DFT results

Compound, Symmetry, Case, Method, Remark, Result, experiment
KMnCl3, Pm-3m, -1% biaxial strain in the (111) plane, r2SCAN meta-GGA, -, max. atomic spin moment m_s 4.472 μB; E_strain 1.008 meV/atom; mean in-plane stress σ_∥ (positive = tensile) -0.657 GPa, "unstrained KMnCl3 (orthorhombic, Pnma): ordered moment = 3.78 μB (for Mn, 1.4 K)"
Al₈Ge, I4/mmm, -, r2SCAN meta-GGA, -, average volume per atom 16.1 Å³ per atom, -
Sn₃Np, Pm3̄m, -, SevenNet-l3i5 (machine-learned potential), -, average volume per atom 25.3 Å³ per atom, volume = 24.77 Å³/atom (diffraction)
InB₆As₃Sb₄, R3m, -, DFT (PBEsol), -, heat of formation 0.27 eV per atom, -
PuRb₂O₂Cl₄, C2/m, under biaxial strain of +1.6% in the (001) plane, CHGNet 0.3.0 (machine-learned potential), -, E_strain 0.933 meV/atom; mean in-plane stress σ_∥ (positive = tensile) 0.298 GPa, -
Ir₃NbV₂, P4/mmm, -, HSEsol, -, lowest Γ-point phonon frequency excluding acoustic modes (imaginary reported as negative) 73.78 cm-1, -
RuGa2Al6, P-62m, -, DFT-LDA, -, "near-Fermi-level density of states (DOS, window half-width ≈ 0.2 eV) 0.276 states/eV per atom", -
NbBi₂SrO₆, R3, -, SevenNet-0 (machine-learned potential), doubtful: it relaxed to a cell whose proportions differ from the given one's by over 8%, average volume per atom 16.0 Å³ per atom, -
CdPb₂S₂Se, C2, -, HSE06 hybrid DFT, -, heat of formation -0.58 eV per atom, -
PdAg₈, P3̄m1, -, DFT (PBEsol), -, computed E_g 0.00 eV, -
CdZn4Se3Te2, Cm, -, HSE06 hybrid DFT, -, computed E_g (direct) 1.649 eV, -
MnTe2, C2/m, -, rev-vdW-DF2, -, "near-Fermi-level density of states (DOS, window half-width ≈ 0.4 eV) 0.735 states/eV per atom; spin polarization near E_F -15.70 %; max. atomic spin moment m_s 2.983 μB", "MnTe2 (cubic, Pa-3): ordered moment = 5 μB (for Mn, 4.2 K)"